Calculated properties

compound, space group, case, theory, remark, result, experimental value
rhombohedral Ta2Si3C5, "R3m, no. 160", "neutral point defect Li_i, supercell size: 40 atoms, reference: pure elements", PET-OMat-S (machine-learned potential), -, E_f 0.1 eV, -
rhombohedral ScTaC2 (11-20), "R-3m, no. 166", 7.9-Å-thick slab, PBEsol, -, electronic DOS in a window of about ±0.2 eV centered on the Fermi energy 0.349 states/eV per atom, -
orthorhombic Hf2TiSiO8, "Imm2, no. 44", -, r²SCAN+rVV10, doubtful: it includes the strain energy of another functional's geometry, TiSi3O8–Hf3TiO8 mixing energy (Immm endmembers as reference) 59.88 meV atom⁻¹, -
ordered Mg0.5Cd0.5S, -, "(11-20)-oriented slab, film thickness ~8 Å, {110}-oriented with respect to the parent cubic axes, Te in place of the outermost S", r2SCAN, -, valence band maximum below the vacuum level 5.3 eV, -
tetragonal PdAu3, "I4/mmm, no. 139", -, PBEsol, -, E_form -0.1 eV atom⁻¹, "PdAu3 (alloy, Fm-3m): formation enthalpy -32 kJ/mol (298 K, direct reaction calorimetry)"
trigonal ordered Cd0.5Zn0.5S, "P3m1, no. 156", "neutral point defect V_Zn, supercell size: 36 atoms, reference: pure elements", PBE, -, E_f 4.0 eV, -
wurtzite CdO, P63mc, "(10-10) surface, 15.7 Å film", PBEsol, -, specific surface energy 0.8 J/m², "CdO (Fm-3m): mean surface energy 0.5 J/m² (rough surface enthalpy from heat of dissolution of powder, heat of solution calorimetry)"
hafnon (HfSiO4), -, -, PBE, -, theoretical energy band gap 5.2 eV, HfSiO4 (amorphous): band gap 6.0 eV
monoclinic Ga2AlAsSb2, "Cm, no. 8", -, MACE-MPA-0 (machine-learned potential), -, E_form -0.2 eV atom⁻¹, -
tetragonal Ni8CO, "P4/mmm, no. 123", -, PBEsol, -, lattice parameter along the a axis 3.700 Å; lattice constant c 7.383 Å, -
cubic BSb (110), "F-43m, no. 216", 9.3-Å-thick slab, r²SCAN+rVV10, doubtful: it includes the strain energy of another functional's geometry, specific surface energy 1.5 J/m², -
rutile HfO2 (100), "P4_2/mnm, no. 136", 9.7-Å-thick slab, HSE06@PBE, -, conduction band minimum below the vacuum level 3.0 eV, HfO2 (phase not stated): electron affinity 2.7 eV
GaAl2N3, Cm, -, HSE06@PBE, -, theoretical energy band gap 4.7 eV, "GaAl2N3 (alloy, P63mc): band gap 4.87 eV (film, optical transmittance and reflectance)"
rhombohedral ordered Ge0.9Si0.1, "R3m, no. 160", "point defect P_Ge (site 8 of 9), 11.1% P doping", r²SCAN+D3(BJ), -, theoretical E_LUMO − E_HOMO 0.000 eV, -
trigonal MnFeTe2 (10-10), "P-3m1, no. 164", 14.1-Å-thick slab, PBEsol, -, maximum spin magnetic moment on a single atom 3.507 Bohr magnetons, -
trigonal In3P2As (11-20), "P3m1, no. 156", 6.3-Å-thick slab, HSE06, -, valence band maximum below the vacuum level 5.5 eV, -
Cu3In2AlO6, C2/m, -, PBE, -, E_form -1.4 eV atom⁻¹, -
tetragonal CuRh2Se4, "I4_1/amd, no. 141", "neutral point defect Cu_Rh, 28-site supercell", PBEsol, -, electronic DOS in a window of about ±0.4 eV centered on the Fermi energy 0.547 states/eV per atom, -
trigonal ordered Ge0.5SiSn0.5C (11-20), "P3m1, no. 156", 3.5-Å-thick slab, PBE, -, valence band maximum below the vacuum level 4.6 eV, -
cubic RbCdBr3, "Pm-3m, no. 221", -, PBEsol, -, longitudinal acoustic velocity (polycrystalline average) 3.216 km/s; shear sound speed (polycrystalline) 1.672 km/s; θD from the mean sound velocity 174.5 K, -
tetragonal TiAu4 (001), "I4/m, no. 87", 5.9-Å-thick slab, PBEsol, -, electronic DOS in a window of about ±0.2 eV centered on the Fermi energy 0.934 states/eV per atom, -
trigonal ordered In0.5Al0.5N (11-20), "P3m1, no. 156", 8.3-Å-thick slab, MACE-MPA-0 (machine-learned potential), -, specific surface energy 1.3 J/m², -
monoclinic YInSc8Ga2N12, "C2/m, no. 12", -, r2SCAN, doubtful: the cell and its end members may not have kept one structure, YSc4GaN6–InSc4GaN6 mixing energy (Cmmm endmembers as reference) -7.381 meV atom⁻¹, -
beta-Sn (110), "I4_1/amd, no. 141", 6.3-Å-thick slab, WC, doubtful: it includes the strain energy of another functional's geometry, specific surface energy 0.7 J/m², Sn (I41/amd): mean surface energy 0.69 J/m²